DFT results

With r²SCAN, we obtain for PdPtAu₁₄ [#38] a calculated energy gap of 0.00 eV.

With HSE06, we obtain for ordered MoTe₀.₅Se₁.₅ [#187] a calculated energy gap of 0.89 eV. When MoTe0.5Se1.5 (alloy, P63/mmc) is measured, the optical gap is 1.42 eV (1 layer, photoluminescence peak).